Calculated properties

| Compound | Symmetry | System | Theory | Remark | Volume [Å^3/atom] | experiment |
|---|---|---|---|---|---|---|
| SrSnBr6 | Fm-3m, cubic | - | PBEsol | - | 44.0 | - |
| Zn2VO4 | C2/m | - | HISS | - | 11.1 | - |
| In2Ga2PAs3 | P3m1 | +2.4% uniaxial strain along [0001] | r2SCAN+rVV10+SOC | - | 25.0 | - |
| Cd3Se2Te | P3m1, trigonal | - | r2SCAN | - | 30.9 | - |
| Pb3Sn2S2Se3 | R3m, rhombohedral | -0.5% biaxial strain in the (11-20) plane | HSE06 | - | 27.4 | - |
| LaScTa2O8 | C2 | -1% biaxial strain in the (100) plane | PET-MAD-S 1.6+D3(BJ) (machine-learned potential) | - | 12.1 | - |
| WTiRu2C4 | Pmm2 | - | PBEsol | - | 9.8 | - |
| ordered ScAl0.5Ga0.5 | Fm-3m, cubic | - | MS0 | - | 19.1 | - |
| LaIrGa3 | Fmm2, orthorhombic | - | LDA | - | 19.1 | - |
| cubic distrontium silicide | - | +0.8% biaxial strain in the (001) plane | CHGNet 0.3.0 (machine-learned potential) | - | 37.0 | unstrained Sr2Si (Pnma): volume = 33.35 Å³/atom (diffraction) |
| Al2LaPtGa | I4mm | - | PET-MAD-S 1.6 (machine-learned potential) | - | 20.0 | - |
| Ag4Sn2Se3STe2 | P1, triclinic | - | PBEsol | - | 28.0 | - |
| Mo2WH3 | Cmcm, orthorhombic | - | r2SCAN | - | 8.7 | - |
| MgNi2Al | P4/mmm | - | r2SCAN | - | 12.7 | - |
| CaAuZn2Sn | I4mm | - | SevenNet-l3i5 (machine-learned potential) | - | 22.1 | - |
| Ba2ScZrO6 | Fm-3m | - | HSE06 | - | 14.7 | - |
| Mg6IrRh2 | P-3m1, trigonal | - | r2SCAN | - | 16.5 | - |
| CsKLi2ZrSe4 | P2 | - | PBEsol | - | 29.6 | - |
| Ga2AlNAs2 | Cm, monoclinic | - | PET-OMat-S (machine-learned potential) | - | 18.8 | - |
| ordered Si0.5Sn0.5 | P-4m2, tetragonal | - | r2SCAN | - | 27.0 | - |
| TiAg2 | Cmcm, orthorhombic | - | PBEsol | not the ground state | 16.3 | - |
| Ta2VC | P6_3/mmc, hexagonal | - | HSE06 | - | 14.0 | - |
| Sc2Al3AgSe8 | Imm2, orthorhombic | - | B1WC | - | 22.6 | - |
| RbCdSbBr3Cl3 | P1, triclinic | - | OFR2 | - | 33.1 | - |
| BaSrMgAs2 | Cmc2_1, orthorhombic | - | PET-OMAD-S+D3(BJ) (machine-learned potential) | - | 28.2 | - |
| cubic inverse perovskite Ca3GeO | - | - | SOGGA11 | - | 22.5 | volume = 21.14 Å³/atom (diffraction) |
| Ag2CdSiS4 | Pmn21 | +1.2% biaxial strain in the (010) plane | PBEsol | - | 21.7 | - |
| ordered TiS1.5Te0.5 | P3m1, trigonal | - | BEEF-vdW | - | 23.2 | - |
| Hf2W3Pt | R-3m | - | r2SCAN | - | 17.8 | - |
| InAlP2 | P-4m2 | - | WC | - | 23.1 | - |
| Nb2Si | I4/mcm, tetragonal | - | PBEsol | - | 16.0 | - |
| KLi2As | R3m, rhombohedral | - | MS0 | - | 25.1 | - |